Computed values

cubic KTaO3, starting from the Pm-3m structure
functional: optB88-vdW
mean atomic volume: 12.9 Å^3/atom
observed: volume 12.69 Å³/atom (298 K, diffraction)

Sc4AgHg2In (R-3m)
functional: AM05
density of states within about 0.2 eV of the Fermi energy: 1.091 states/eV per atom

KAg2PCl6 (R3)
functional: HSE06+D3
mean atomic volume: 33.6 Å^3/atom

SrBi2S4 (R3m), R3m order with 10% unlike pairs
functional: HSE06+D3(BJ)
remark: doubtful: it includes the strain energy of another functional's geometry
E − E(R-3m order, 40% unlike pairs): 127.2 meV atom⁻¹